DFT results

At the GGA-PBEsol level, Zr4O2SbS in P-6m2, hexagonal shows a density of states within about 0.2 eV of the Fermi energy of 0.483 states/eV per atom, a shear modulus (VRH average) of 62.18 GPa, a Young's modulus (Voigt–Reuss–Hill average) of 164.8 GPa, a c11 of 208.2 GPa, a c12 of 117.0 GPa and a c13 of 128.1 GPa. At the MS-PBEl level, Ni4CoAl5 in P4/mmm, tetragonal (remark: doubtful) shows a density of states within about 0.2 eV of the Fermi energy of 0.422 states/eV per atom. At the r2SCAN meta-GGA level, Cu7Si2 in P-3m1, trigonal (external pressure of 6 GPa) shows a density of states within about 0.2 eV of the Fermi energy of 0.223 states/eV per atom. At the HSE06 hybrid DFT level, Y4Po3Te in Pm-3m, cubic shows a density of states within about 0.2 eV of the Fermi energy of 0.684 states/eV per atom. According to r2SCAN meta-GGA, Ir3Ni5 in Cmmm, orthorhombic has a density of states within about 0.2 eV of the Fermi energy of 1.320 states/eV per atom. At the vdW-DF2 level, Hf2VS6 in R-3 (at 2 GPa) (remark: doubtful) shows a density of states within about 0.2 eV of the Fermi energy of 0.502 states/eV per atom. According to GGA-PBEsol, K2TaAlO6 in Fm-3m (-1.5% uniaxial strain along [001]) has a density of states within about 0.2 eV of the Fermi energy of 0.600 states/eV per atom, an energy relative to the unstrained structure of 2.255 meV atom⁻¹ and a uniaxial stress (+ tensile, − compressive) of -4.164 GPa. According to HSE06 hybrid DFT, Co4Pd3Ni2 in C2/m, monoclinic has a density of states within about 0.2 eV of the Fermi energy of 0.298 states/eV per atom, a degree of spin polarisation around EF of -32.52 % and a maximum atom-resolved spin moment of 2.325 Bohr magnetons. At the GGA-PBEsol level, ScNiAl2 in Cmcm, orthorhombic (uniaxial [100] strain of +3.6%) shows a density of states within about 0.2 eV of the Fermi energy of 0.480 states/eV per atom, an energy relative to the unstrained structure of 8.530 meV atom⁻¹ and a uniaxial stress (+ tensile, − compressive) of 4.924 GPa. According to DFT-LDA, Ba2PtCu in R3m, rhombohedral has a density of states within about 0.2 eV of the Fermi energy of 0.939 states/eV per atom and a Fermi velocity averaged over the Fermi surface of 2.917 10⁵ m/s. According to HSE06 hybrid DFT, Zr2Ta2CN3 in Imm2, orthorhombic has a density of states within about 0.2 eV of the Fermi energy of 0.318 states/eV per atom. At the WC level, Mg4IrPtAl2 in P-6m2, hexagonal (external pressure of 2 GPa) shows a density of states within about 0.2 eV of the Fermi energy of 0.445 states/eV per atom. According to r2SCAN meta-GGA, Fe2RuAl3 in P4/mmm, tetragonal has a density of states within about 0.2 eV of the Fermi energy of 0.666 states/eV per atom, a degree of spin polarisation around EF of -56.93 % and a maximum atom-resolved spin moment of 2.101 Bohr magnetons. At the SOGGA level, La2MnIr3As4 in P-4m2, tetragonal shows a density of states within about 0.2 eV of the Fermi energy of 0.480 states/eV per atom, a degree of spin polarisation around EF of 14.71 % and a maximum atom-resolved spin moment of 3.339 Bohr magnetons. At the r2SCAN meta-GGA level, Ti3Co5 in Cmmm shows a density of states within about 0.2 eV of the Fermi energy of 0.529 states/eV per atom, a degree of spin polarisation around EF of 5.67 % and a maximum atom-resolved spin moment of 1.194 Bohr magnetons. According to rev-vdW-DF2, AuAlTeSe in P4mm, tetragonal has a density of states within about 0.2 eV of the Fermi energy of 0.235 states/eV per atom. At the DFT-LDA level, ScCr2Ge2 in I4/mmm, tetragonal (biaxial ε∥ = -1.5%, (001) plane) shows a density of states within about 0.2 eV of the Fermi energy of 0.509 states/eV per atom and a maximum atom-resolved spin moment of 2.664 Bohr magnetons. At the vdW-DF-cx level, NiIrCu6 in P4/mmm, tetragonal shows a density of states within about 0.2 eV of the Fermi energy of 0.730 states/eV per atom. According to r2SCAN meta-GGA, AuCu3Sn4 in P-3m1, trigonal (uniaxial [11-20] strain of -1%) has a density of states within about 0.2 eV of the Fermi energy of 0.311 states/eV per atom, an energy relative to the unstrained structure of 0.349 meV atom⁻¹ and a uniaxial stress (+ tensile, − compressive) of -0.625 GPa. According to optB88-vdW, Nb2Ir2In in P4/mbm, tetragonal has a density of states within about 0.2 eV of the Fermi energy of 0.580 states/eV per atom. At the r2SCAN+rVV10 level, CTe2 in P63/mmc shows a density of states within about 0.2 eV of the Fermi energy of 0.507 states/eV per atom and a structural energy difference relative to the Ibam form of 386.8 meV atom⁻¹. According to SCAN+rVV10, TiNbBi in P4/nmm, tetragonal has a density of states within about 0.2 eV of the Fermi energy of 0.486 states/eV per atom. According to SOGGA, V3Mn4Si in Pmmm, orthorhombic (remark: doubtful) has a density of states within about 0.2 eV of the Fermi energy of 0.711 states/eV per atom, a degree of spin polarisation around EF of -49.98 % and a maximum atom-resolved spin moment of 1.654 Bohr magnetons. According to r2SCAN+D3(BJ), PdAgBr6 in C2/m (+1% biaxial strain in the (001) plane) has a density of states within about 0.2 eV of the Fermi energy of 0.350 states/eV per atom, an energy relative to the unstrained structure of 0.390 meV atom⁻¹ and a ⟨σ∥⟩ (tension positive) of 0.260 GPa. At the r2SCAN meta-GGA level, ordered Ba0.5Sr0.5Ga2 in P2/m, monoclinic shows a density of states within about 0.2 eV of the Fermi energy of 0.410 states/eV per atom. At the r2SCAN meta-GGA level, V3B2 in P4/mbm (-0.8% biaxial strain in the (001) plane) shows a density of states within about 0.2 eV of the Fermi energy of 0.324 states/eV per atom, an energy relative to the unstrained structure of 2.441 meV atom⁻¹ and a ⟨σ∥⟩ (tension positive) of -5.064 GPa. At the GGA-PBEsol level, B2 ZnY in Pm-3m, cubic shows a density of states within about 0.2 eV of the Fermi energy of 1.134 states/eV per atom, a Fermi velocity averaged over the Fermi surface of 2.932 10⁵ m/s, a shear modulus (VRH average) of 35.26 GPa, a Young's modulus (Voigt–Reuss–Hill average) of 89.95 GPa, a c11 of 97.06 GPa and a c12 of 51.69 GPa. As measured, ZnY (Pm-3m) has a C11 of 99.7 GPa (single crystal, single-crystal measurement) and a C12 of 46.5 GPa (single crystal, single-crystal measurement). According to WC, Hf2Ni4ZnAl in P-3m1 has a density of states within about 0.2 eV of the Fermi energy of 0.650 states/eV per atom. According to WC, Nb4Cu3 in P6/mmm, hexagonal has a density of states within about 0.2 eV of the Fermi energy of 0.915 states/eV per atom. According to DFT-LDA, lanthanum diphosphide in Fm-3m, cubic has a density of states within about 0.2 eV of the Fermi energy of 1.076 states/eV per atom and a Fermi velocity averaged over the Fermi surface of 5.239 10⁵ m/s. At the r2SCAN meta-GGA level, Pd2AuCuSn4 in P-3m1, trigonal (remark: doubtful) shows a density of states within about 0.2 eV of the Fermi energy of 0.355 states/eV per atom. According to TPSS, VNb2CN2 in P-3m1 has a density of states within about 0.2 eV of the Fermi energy of 0.608 states/eV per atom.